hexagonal CdS; PBEsol; hole effective mass m_h* harmonically averaged over directions 0.310 m_0; Hill shear modulus 17.19 GPa; VRH-averaged elastic modulus E 47.16 GPa; stiffness matrix element C11 85.50 GPa; stiffness matrix element C12 52.36 GPa [measured: hole mass 0.8 m_e (density-of-states), shear modulus 15 GPa, Young's modulus 45 GPa, C11 85.65 GPa (hexagonal, single crystal, constant electric field), C12 58.1 GPa (hexagonal, single crystal, constant electric field)]
MgSSeZn (space group P3m1), at 3 GPa; MS2; computed minimum direct band gap 2.351 eV
CaI2 (calcium iodide) (space group Pnnm); GW (G0W0 from PBE); computed band-gap energy 5.52 eV [measured: CaI2 (P-3m1): band gap 6.0 eV]
Mg3Be (space group P63/mmc); PET-OMAD-S (machine-learned potential); V/N 18.3 Å³ per atom
Ga3AlP4 (gallium aluminum phosphide) (space group P-4m2); PET-OMAD-S (machine-learned potential) (remark: without LO-TO splitting); highest-frequency Γ mode without LO–TO splitting 445 1/cm
wurtzite BeO (space group P63mc); GLLB-SC; electron effective mass 0.59 m_0
CdGeN2 (space group R-3m); PET-MAD-S 1.6+D3(BJ) (machine-learned potential); stiffness matrix element C44 57.18 GPa; Voigt-Reuss-Hill Poisson ratio ν_VRH 0.311; longitudinal sound velocity v_l (polycrystalline) 6.293 km/s; shear sound speed (polycrystalline) 3.297 km/s; Debye temperature Θ_D from the average sound velocity 496.8 K
CuAu-ordered AsGa2P, -2% biaxial strain in the (001) plane; r2SCAN; V/N 21.2 Å³ per atom
AlB2-type YB2 (space group P6/mmm), +2% uniaxial strain along [11-20], other dimensions held; PBEsol; lowest zone-center optical phonon frequency (negative if imaginary) 349.2 1/cm; electron-phonon coupling parameter 0.386; average distance an electron travels between collisions at 300 K 9.638 nm
WC-type NbN (space group P-6m2); PBEsol (remark: doubtful); c-axis Drude plasma frequency 1.471 eV [measured: NbN (Fm-3m): plasma energy 7.17 eV (film, 295 K, Drude-Lorentz fit to published optical spectra)]
Ag3Pt (space group Pm-3m); PBEsol; longitudinal sound velocity v_l (polycrystalline) 3.934 km/s; shear sound speed (polycrystalline) 1.742 km/s; Debye temperature Θ_D from the average sound velocity 231.9 K
L11 CuPt (space group R-3m), +3% biaxial strain in the (0001) plane, other dimensions held; PBEsol; lowest zone-center optical phonon frequency (negative if imaginary) 110.1 1/cm; phonon-induced electrical resistivity parallel to the basal plane at 300 K 3.562 uOhm cm; 300 K lattice-scattering resistivity along c 6.582 uOhm cm; electron-phonon coupling parameter 0.167; average distance an electron travels between collisions at 300 K 23.67 nm
alpha-GeTe (space group R3m), at 3 GPa; AM05; computed band-gap energy 0.21 eV [measured: GeTe (distorted rock salt, R3m) at ambient pressure: band gap 0.6 eV]
rock-salt FK; LDA; Voigt-Reuss-Hill Poisson ratio ν_VRH 0.293; longitudinal sound velocity v_l (polycrystalline) 5.084 km/s; shear sound speed (polycrystalline) 2.749 km/s; Debye temperature Θ_D from the average sound velocity 354.0 K [measured: Poisson's ratio 0.274 (298 K), longitudinal speed of sound 4.618 km/s (rock salt, 295 K, Hill average of single-crystal constants, ultrasonic pulse), transverse speed of sound 2.549 km/s (rock salt, 300 K, Hill average of single-crystal constants, ultrasonic pulse), Debye temperature 333 K (rocksalt, calorimetric, low-temperature limit)]
half-Heusler AsLiZn, -1% biaxial strain in the (001) plane; PBEsol; V/N 16.7 Å³ per atom
MgZnSe2 (magnesium zinc selenide) (space group R-3m); PBEsol; V/N 19.3 Å³ per atom